DFT results

[r2SCAN meta-GGA] Be2La2O5 [Ima2]: atomic volume = 11.3 Å^3/atom
[r2SCAN meta-GGA] rhombohedral K2Sn2O3 [R-3m]: atomic volume = 21.3 Å^3/atom [measured: volume = 21.28 Å³/atom (diffraction)]
[r2SCAN meta-GGA] HfTlF5 [Amm2]: atomic volume = 15.2 Å^3/atom
[r2SCAN meta-GGA] D022 Pd3V: atomic volume = 14.5 Å^3/atom [measured: volume = 14.34 Å³/atom (diffraction)]
[GGA-PBE] AlLiNa4O4 [C2/c]: atomic volume = 13.1 Å^3/atom
[r²SCAN+U] CoLi2SiO4 [P1]: atomic volume = 10.2 Å^3/atom
[r2SCAN meta-GGA] IrRb2Te2 [Immm]: atomic volume = 35.3 Å^3/atom
[r2SCAN meta-GGA] LiSrP [P63/mmc]: atomic volume = 22.2 Å^3/atom
[r2SCAN meta-GGA] LaCuGe [P63/mmc]: atomic volume = 22.0 Å^3/atom
[r2SCAN meta-GGA] TiZrSb [I4/mmm]: atomic volume = 20.6 Å^3/atom
[r²SCAN+rVV10] InCsSb2 [C2/m]: atomic volume = 38.6 Å^3/atom
[GGA-PBE] TiK4Se4 [I-4]: atomic volume = 41.2 Å^3/atom
[r2SCAN meta-GGA] β-LiAsSe2: atomic volume = 22.8 Å^3/atom [measured: volume = 21.74 Å³/atom (100 K, diffraction)]
[r²SCAN+D4] SbAsTe2Se [R3m]: atomic volume = 28.8 Å^3/atom
[r2SCAN meta-GGA] Pt2CaSi [R-3m]: atomic volume = 19.7 Å^3/atom
[r2SCAN meta-GGA] KMg(CO3)(HCO3) [P1]: atomic volume = 12.2 Å^3/atom
[r2SCAN meta-GGA] AgOsO3 [R-3c]: atomic volume = 11.3 Å^3/atom
[r2SCAN meta-GGA] Li3Sc3C2Cl4 [P-3m1]: atomic volume = 15.5 Å^3/atom
[r2SCAN meta-GGA] Fe2S3 [R-3c]: atomic volume = 17.0 Å^3/atom
[r²SCAN+U] VNa3F6 [P21/c]: atomic volume = 12.3 Å^3/atom [measured: volume = 12.56 Å³/atom (diffraction)]
[HSE06+D3] BiTeCl [P63mc]: atomic volume = 31.2 Å^3/atom
[r2SCAN meta-GGA] CuIr3Tm2 [R-3m]: atomic volume = 16.9 Å^3/atom
[GGA-PBE] Cs3BO3 [Cc], no spin: atomic volume = 26.3 Å^3/atom
[r2SCAN meta-GGA] MgS [Pm-3m]: atomic volume = 21.1 Å^3/atom [measured: MgS (Fm-3m): volume = 17.61 Å³/atom (diffraction)]